{"compound": "AuGeRhS4", "space_group": "Imma", "system": "-2.25% biaxial strain in the (100) plane", "method": "HSE06 hybrid DFT", "computed energy gap [eV]": 1.3}
{"compound": "CuGaHg2Se4", "space_group": "C2", "method": "SOGGA11-X", "computed energy gap [eV]": 2.2}
{"compound": "Ga7N2P2Sb3", "space_group": "R3m", "system": "on the lattice of In7N2P2Sb3", "method": "GGA-PBEsol", "computed energy gap [eV]": 0.0}
{"compound": "BaLiPt", "space_group": "P4/nmm", "method": "HSE06 hybrid DFT", "computed energy gap [eV]": 0.0}
{"compound": "LuMg2O6Sb", "space_group": "R3", "method": "HSE06 hybrid DFT", "computed energy gap [eV]": 5.2}
{"compound": "Al4CoNi3", "space_group": "P4/mmm", "method": "rVV10", "computed energy gap [eV]": 0.0}
{"compound": "FeO6RuSb2", "space_group": "Cm", "method": "BLYP", "computed energy gap [eV]": 0.0}
{"compound": "gallium niobate", "space_group": "C2/m", "system": "-0.75% uniaxial strain along [100]", "method": "SCAN", "computed energy gap [eV]": 4.0}
{"compound": "KP2TlZn2", "space_group": "P-3m1", "method": "HSE06 hybrid DFT", "computed energy gap [eV]": 1.2}
{"compound": "Ba4CrCuF12", "space_group": "C2/m", "method": "PBEsol+DMFT", "computed energy gap [eV]": 2.5}
{"compound": "NbAg5Zn4", "space_group": "P4/mmm", "method": "HSEsol", "computed energy gap [eV]": 0.0}
{"compound": "CaAuAs", "space_group": "P-6m2", "system": "+2.4% uniaxial strain along [1-100]", "method": "HSE06 hybrid DFT", "computed energy gap [eV]": 0.0}
{"compound": "lanthanum scandate", "space_group": "P3m1", "system": "on the lattice of LaYO3", "method": "HSE06 hybrid DFT", "computed energy gap [eV]": 5.0, "observed": "unstrained LaScO3 (Pnma): band gap = 6.0 eV (onset of optical conductivity)"}
{"compound": "As7BiO12", "space_group": "P1", "method": "DD-RSH-CAM", "computed energy gap [eV]": 4.4}
{"compound": "C14H14N4O6", "space_group": "P-1", "system": "at 6 GPa", "method": "GW (G0W0@PBE)", "computed energy gap [eV]": 4.1}
{"compound": "N3Zr4", "space_group": "R-3m", "method": "r2SCAN meta-GGA", "computed energy gap [eV]": 0.0}
{"compound": "BiLaO6Pb2", "space_group": "R-3", "method": "r2SCAN meta-GGA", "computed energy gap [eV]": 2.1}
{"compound": "CuNiO2", "space_group": "I4122", "system": "+1% biaxial strain in the (100) plane", "method": "HSE06 hybrid DFT", "computed energy gap [eV]": 0.0, "observed": "CuNiO2 (phase not stated): band gap = 2.4 eV (sol-gel film on p-Si)"}
{"compound": "bilayer Ruddlesden–Popper Co2La3O7", "method": "r2SCAN meta-GGA", "computed energy gap [eV]": 0.0}
{"compound": "LaNiSn2", "space_group": "Cmcm", "system": "+1.6% biaxial strain in the (001) plane", "method": "optB88-vdW", "computed energy gap [eV]": 0.0}
{"compound": "NiSi3V", "space_group": "P2/m", "method": "HSE06 hybrid DFT", "remark": "doubtful: the cell isn't fully relaxed", "computed energy gap [eV]": 0.0}
{"compound": "Cu4GeMg2S6Se2Si", "space_group": "Cm", "system": "at 20 GPa", "method": "HSE06 hybrid DFT", "computed energy gap [eV]": 1.9}
{"compound": "CaIrO3-type Ga2O3", "space_group": "Cmcm", "method": "GW (G0W0@r2SCAN)", "computed energy gap [eV]": 3.4, "observed": "Ga2O3 (monoclinic, C2/m): band gap = 4.9 eV"}
{"compound": "FeC6Ge2N6", "space_group": "P-3", "method": "HSE06 hybrid DFT", "remark": "doubtful: the cell's symmetry or starting geometry may have kept it from a lower structure", "computed energy gap [eV]": 5.0}
{"compound": "Sc2In3AlN6", "space_group": "P3m1", "method": "HSE06 hybrid DFT", "computed energy gap [eV]": 2.1}
{"compound": "WTe2", "space_group": "P63mc", "system": "on the lattice of PtTe2", "method": "v2-sregTM", "computed energy gap [eV]": 0.0, "observed": "WTe2 (1T', 6-layer polytype): band gap = 0.06 eV (quantum spin Hall monolayer on bilayer graphene/6H-SiC, ARPES)"}
{"compound": "MoRh8W3", "space_group": "Cm", "system": "Imm2 order", "method": "BEEF-vdW", "computed energy gap [eV]": 0.0}
{"compound": "Sn3Zn2Te5", "space_group": "R-3m", "system": "at 6 GPa", "method": "DFT-LDA", "computed energy gap [eV]": 0.0}
{"compound": "HScSeTe", "space_group": "Cmc21", "method": "HSE06+D3", "computed energy gap [eV]": 0.9}
{"compound": "Ga2Al4Sb3As3", "space_group": "P3m1", "method": "GAM", "computed energy gap [eV]": 0.1}
{"compound": "Ba5Mg", "space_group": "P4/mmm", "method": "HSE06 hybrid DFT", "computed energy gap [eV]": 0.0}
{"compound": "Ga2In2P3As", "space_group": "Cmm2", "system": "P1 order", "method": "evGW@r2SCAN", "computed energy gap [eV]": 1.6}